Calculated properties

PBEsol predicts that orthorhombic PVO4 in Cmmm, no. 65 (+1.2% biaxial strain in the (001) plane) has a largest O–ligand distance in the first coordination shell of 1.748 angstrom and a lattice strain Δd/d0 of the (001) planes of -0.795 %.

HSE06 gives tetragonal K2HF in P4/mmm, no. 123 (+3% biaxial strain in the (110) plane, other dimensions held) a computed direct gap Eg,dir of 5.231 eV.

PBEsol gives orthorhombic MoMgO4 in Cmcm, no. 63 a computed direct gap Eg,dir of 3.965 eV. In the lab, MoMgO4 (C2/m) shows a band gap of 4.97 eV (single crystal, optical absorption edge).

rev-vdW-DF2 gives monoclinic ordered Ta0.25Nb0.75P in C2, no. 5 (-0.5% uniaxial strain along [100]) a strain-induced change in total energy of 0.460 meV atom⁻¹ and a uniaxial stress (+ tensile, − compressive) of -1.836 GPa.

PBEsol+D3 predicts that monoclinic ordered Ga1.5Al0.5O3 in Cm, no. 8 (-1.6% uniaxial strain along [010]) has an electron band mass of 0.26 m0.

LDA gives CoNi3Si8 in Pmmm (+2.25% shear strain between [001] and [100]) a mean nearest-neighbour (NN) spacing of 2.292 angstrom and a minimum first-shell distance around Si of 2.281 angstrom.

PBE gives GeSiCSn in R3m an average DOS within approximately ±0.2 eV of the Fermi level of 0.231 states/eV per atom.

PBE gives cubic AlAuCu2 in Fm-3m, no. 225 (at 5 GPa) a frequency of the lowest Γ-point optical mode (negative values denote imaginary frequencies) of 157.0 cm⁻¹.

LDA predicts that PbBeSSe in Pmm2 (remark: doubtful: it includes the strain energy of another functional's geometry) has a ΔHf of -0.38 eV atom⁻¹.

HSE03 gives a 2D sheet of PbO (-1.2% uniaxial strain in its plane, at right angles to a shortest lattice vector) a computed direct gap Eg,dir of 3.571 eV.

PBE gives InAl3B2N6 in Cm a computed band gap Eg of 1.09 eV.

PBE gives tetragonal Ti2YCsO6 in P4/mmm, no. 123 a ΔHf of -2.85 eV atom⁻¹.

MACE-MPA-0 (machine-learned potential) gives monoclinic Ga2InBN4 in Pm, no. 6 an atomic volume of 11.0 Å³/atom.

PBEsol gives trigonal MgBaK2P2O8 in P-3m1, no. 164 (-1.5% biaxial strain in the (0001) plane, other dimensions held) a strain-induced change in total energy of 5.007 meV atom⁻¹ and an average in-plane normal stress (+ tensile, − compressive) of -3.733 GPa.

PW91 gives cubic Sn2Ir in Fm-3m, no. 225 an atomic volume of 22.3 Å³/atom. In the lab, Sn2Ir (Fm-3m) shows a volume of 21.22 Å³/atom (diffraction).

PBEsol predicts that SnGe in F-43m has an atomic volume of 28.5 Å³/atom.

PET-MAD-S 1.6+D3(BJ) (machine-learned potential) gives CuPt-ordered InP0.5As0.5 (+0.5% uniaxial strain along [0001]) a frequency of the lowest Γ-point optical mode (negative values denote imaginary frequencies) of 46.67 cm⁻¹.

PBEsol gives VNbMo2O10 in P4mm (+2.4% shear strain between [001] and [100]) an average DOS within approximately ±0.4 eV of the Fermi level of 0.264 states/eV per atom, an electron spin polarization in an energy window around EF of -4.33 % and a maximum local spin moment of 0.482 μ_B.

HSE06@PBE predicts that tetragonal Hf2SnSrO6 in P4/mmm, no. 123 (at 4 GPa) has a computed band gap Eg of 4.25 eV.

optB88-vdW gives Ga2AlAs3 in P63mc a hole effective mass (harmonic mean over directions) of 0.077 m0.

LDA gives δ′-NbN in P63/mmc, no. 194 an atomic volume of 10.3 Å³/atom. Measurements on it find a volume of 10.55 Å³/atom (diffraction).

LDA predicts that wurtzite BP in P63mc, no. 186 (at 10 GPa) has a computed band gap Eg of 0.54 eV. As measured, BP (F-43m) at ambient pressure has a band gap of 2.0 eV (300 K).

optB88-vdW gives a 2D sheet of GeBi2Te4 (+0.8% biaxial strain in its plane) (remark: doubtful) an EA of 5.12 eV.

LDA gives HfTiSi2O8 in I-4m2 a hole effective mass (harmonic mean over directions) of 2.102 m0.